Computed values

Compound & Symmetry & System & Method & Remark & Result & expt. \\
\hline
CuAgHgI$_4$ & #82 & - & BEEF-vdW & - & hole mass (harmonic mean over directions) 0.631 m_e; highest zone-centre vibration of the computed cell 117.4 cm⁻¹; energy of mixing from Ag2HgI4 and Cu2HgI4 in the I-42m structure -1.285 meV/atom & - \\
MoNi$_5$ & #189 & - & HSE06 hybrid DFT & - & volume 11.1 Å³ per atom & - \\
TiPtZnIn & #216 & - & MACE-MPA-0 (machine-learned potential) & - & bulk modulus 140 GPa & - \\
wurtzite MnTe & P63mc & - & PET-OMat-S (machine-learned potential) & not the ground state; without LO-TO splitting & top optical phonon 175 cm⁻¹ & MnTe (F-43m): highest zone-centre phonon 190 cm⁻¹ (film, 17 K, Raman scattering) \\
GaAl$_6$P$_6$As & #160 & - & r2SCAN meta-GGA & - & energy of formation -0.70 eV per atom & - \\
Sc$_2$TaPt$_3$ & #71 & - & HISS & - & volume 18.1 Å³ per atom & - \\
ScNi$_5$ & #65 & - & DFT (PBEsol) & - & lowest optical phonon at the zone centre (negative if imaginary) 147.7 cm⁻¹ & - \\
NbMoN & #129 & - & r2SCAN meta-GGA & - & energy of formation -0.90 eV per atom & - \\
TaNiCo$_4$ & #216 & - & DFT (PBEsol) & - & elastic constant C44 102.0 GPa; largest spin moment on one atom 0.966 μB; Poisson's ratio (Hill average) 0.315; longitudinal speed of sound in a polycrystal 5.690 km/s; transverse speed of sound in a polycrystal 2.958 km/s; elastic Debye temperature 437.5 K & - \\
LaTaGe & P4/nmm & - & OFR2 & - & volume 22.8 Å³ per atom & - \\
SrCa2N2 & P-3m1 & - & EV93 & - & hole mass (harmonic mean over directions) 1.546 m_e & - \\
CuSnBiTe & R3m & - & HSE06 hybrid DFT & without LO-TO splitting & top optical phonon 195 cm⁻¹ & - \\
BaSbBi & #65 & pressurized to 4.5 GPa & r2SCAN meta-GGA & - & volume 32.8 Å³ per atom & - \\
TiMo$_4$Al$_3$ & #139 & constrained to the TiCu$_4$Al$_3$ lattice & HSE06 hybrid DFT & doubtful: it relaxed to a cell whose proportions differ from the given one's by over 8% & lowest optical phonon at the zone centre (negative if imaginary) -106.7 cm⁻¹ & - \\
In$_2$Al$_3$P$_4$Sb & #160 & (11$\bar{2}$0)-plane biaxial strain: +2% & r2SCAN meta-GGA & without LO-TO splitting & top optical phonon 430 cm⁻¹ & - \\
TiPtGa & #194 & - & BEEF-vdW & - & volume 15.6 Å³ per atom & - \\
magnesium hexafluorostannate & #225 & - & DFT (PBEsol) & - & bulk modulus 79 GPa & - \\
BaMg$_2$As$_2$ & #139 & - & DFT (PBEsol) & - & volume 25.1 Å³ per atom & - \\
MgCd4Se2Te3 & R3m & at 2 GPa & HSE06 hybrid DFT & - & volume 31.0 Å³ per atom & - \\
Sc$_3$NiPt$_2$ & #164 & - & PET-OMAD-S (machine-learned potential) & - & volume 16.7 Å³ per atom & - \\
rhombohedral KScC₂O₆ & R3̄ & - & r2SCAN meta-GGA & - & energy of formation -2.30 eV per atom & - \\
ZnPbP2 & P-4m2 & - & HSE06 hybrid DFT & - & calculated smallest direct gap 0.325 eV & - \\
ScBiO$_3$ & #148 & pressurized to 2 GPa & r2SCANh & - & calculated band gap 3.40 eV & - \\
MgCd$_2$SSe$_2$ & #71 & - & DFT (PBEsol) & - & volume 20.8 Å³ per atom & - \\
Ga$_2$AlB$_3$N$_2$P$_4$ & #8 & (001)-plane biaxial strain: -0.75% & r2SCANh & - & calculated band gap 0.97 eV & - \\
SrAu2MgSn & I-4m2 & on the lattice of SrAu2ZnSn & r2SCAN meta-GGA & - & resistivity times mean free path, ρλ (along c) 17.10 10⁻¹⁶ Ω m² & - \\
SbInF$_6$ & #148 & - & r2SCAN meta-GGA & - & calculated band gap 3.64 eV & - \\
Mg4ZnGa & I422 & - & DFT (PBEsol) & - & elastic constant C33 64.80 GPa; elastic constant C44 22.09 GPa; Poisson's ratio (Hill average) 0.366 & - \\
SrBi$_2$O$_4$ & #12 & - & RS-DDH+SOC & - & calculated smallest direct gap 4.151 eV & - \\
Ca$_4$Mg$_4$Sn$_3$Ge & #107 & - & MACE-MPA-0 (machine-learned potential) & - & bulk modulus 41 GPa & - \\
Sr$_2$CoIrIn$_4$ & #38 & - & rev-vdW-DF2 & doubtful: it includes the strain energy of another functional's geometry & energy of formation -0.30 eV per atom & - \\
In$_3$Ga$_2$Sb$_5$ & #8 & - & HSE06 hybrid DFT & - & mean electron mass 0.02 electron masses & - \\